Within MACE-MPA-0+D3(BJ) (machine-learned potential), InSe [No. 58] is found to have a volume per atom of 26 A^3/atom.

Within r²SCAN, rock-salt RbH [Fm-3m] is found to have a volume per atom of 27 A^3/atom. Measurements on RbH (Fm-3m) find a volume of 27.50 Å³/atom (diffraction).